DFT results

Zn on the Mg site (ZnMg) (site 5 of 5) in Mg-Co compound Mg15Co [P-6m2, hexagonal] (1 in 45) was studied in r2SCAN, where its lattice constant a equals 6.257 Å, its lattice constant c equals 10.07 Å and its mean distance from the doped site to its 12 nearest neighbours equals 3.049 Å.

Within r2SCAN+rVV10, Mn substituting for W in 2H-WTe2 [P63/mmc] (1 in 8) is found to have a lattice constant a of 3.556 Å, a lattice constant c of 14.18 Å, a mean distance from the doped site to its 6 nearest neighbours of 2.729 Å and a change in volume per atom of 0.750 %.

Within PBEsol, Sn on the Ga site (SnGa) (site 1 of 3) in Fe-Ga compound FeGa [R-3m, rhombohedral] (1 in 13) is found to have a lattice constant a of 12.32 Å, a lattice constant c of 7.636 Å, a mean distance from the doped site to its 12 nearest neighbours of 2.592 Å and a change in volume per atom of 2.265 %.

Cu substituting for In in D019 Ti3In [P63/mmc] (25% Cu) was studied in r2SCAN, where its lattice constant a equals 5.822 Å, its lattice constant c equals 4.752 Å, its mean distance from the doped site to its 12 nearest neighbours equals 2.886 Å and its change in volume per atom equals -3.000 %.

Hf on the Nb site (HfNb) in Nb-Mo compound NbMo4 [I4/m, tetragonal] (1 in 5) was studied in r2SCAN, where its lattice constant a equals 7.125 Å, its lattice constant c equals 3.178 Å, its mean distance from the doped site to its 8 nearest neighbours equals 2.804 Å and its change in volume per atom equals 0.572 %.

Within r2SCAN, the Nb-Ru-Cu-Al compound NbRu4CuAl4 [Amm2, orthorhombic] is found to have a lattice constant a of 3.099 Å, a lattice constant b of 4.220 Å, a lattice constant c of 21.01 Å, a density of 8.079 g/cm³, a mean distance to the nearest neighbour of 2.573 Å and a shortest distance between two atoms of 2.496 Å.

Fe1 Ga2 Hf1 Ir2 Ni2 [P-4m2, tetragonal] was studied in PBEsol, where its lattice constant a equals 3.962 Å, its lattice constant c equals 6.844 Å, its density equals 13.53 g/cm³, its mean distance to the nearest neighbour equals 2.566 Å and its mean distance from Ni to its 13 nearest neighbours equals 2.719 Å.

Within r2SCAN, scandium niobium boride (Sc2NbB6) [P6/mmm, hexagonal] is found to have a lattice constant a of 5.398 Å and a lattice constant c of 3.440 Å.

Sc3Ga2Al3N8 [P3m1] was studied in r2SCAN, where its lattice constant a equals 3.266 Å and its lattice constant c equals 20.96 Å.

Within HSE06, As3 Ge2 Mg2 P1 [C2, monoclinic] is found to have a lattice constant a of 12.41 Å, a lattice constant b of 5.921 Å, a lattice constant c of 5.880 Å, a density of 3.905 g/cm³, a mean distance to the nearest neighbour of 2.425 Å and a β of the conventional cell of 117.8 °.

Nb on the vanadium site (Nb(V)) (site 3 of 3) in vanadium tungsten aluminum carbide (V3WAl2C2) [P3m1, trigonal] (1 in 12) was studied in r2SCAN, where its lattice constant a equals 2.934 Å, its lattice constant c equals 13.27 Å, its mean distance from the doped site to its 3 nearest neighbours equals 2.132 Å and its change in volume per atom equals 1.518 %.

Within PBEsol, UNCl [P4/nmm] is found to have a lattice constant a of 3.815 Å, a lattice constant c of 6.969 Å, a density of 9.414 g/cm³, a mean distance to the nearest neighbour of 2.505 Å and a shortest distance between two atoms of 2.228 Å. Measurements on it find a = 3.979, c = 6.811 Å.

Within HSE06, Lu1 Po2 Rb1 [R-3m, rhombohedral] is found to have a lattice constant a of 4.557 Å, a lattice constant c of 26.12 Å, a density of 7.192 g/cm³, a mean distance to the nearest neighbour of 3.290 Å and a mean distance from Lu to its 6 nearest neighbours of 3.148 Å.

Pb on the Cu site (PbCu) (site 1 of 2) in copper indium aluminum oxide (Cu2InAlO4) [Pmma, orthorhombic] (1 in 8) was studied in r2SCAN, where its lattice constant a equals 11.69 Å, its lattice constant b equals 3.040 Å, its lattice constant c equals 5.412 Å, its mean distance from the doped site to its 2 nearest neighbours equals 2.257 Å and its change in volume per atom equals 1.965 %.

Within r2SCAN, In substituting for Al (site 2 of 2) in Ga4Al4PAs7 [R3] (1 in 8) is found to have a lattice constant a of 9.851 Å, a lattice constant c of 12.04 Å, a mean distance from the doped site to its 4 nearest neighbours of 2.641 Å and a change in volume per atom of 1.323 %.

Ag on the Co site (AgCo) in cobalt silicide (Co3Si) [P6_3/mmc, hexagonal] (1 in 18) was studied in r2SCAN, where its lattice constant a equals 4.949 Å, its lattice constant c equals 3.950 Å, its mean distance from the doped site to its 12 nearest neighbours equals 2.530 Å and its change in volume per atom equals 3.160 %.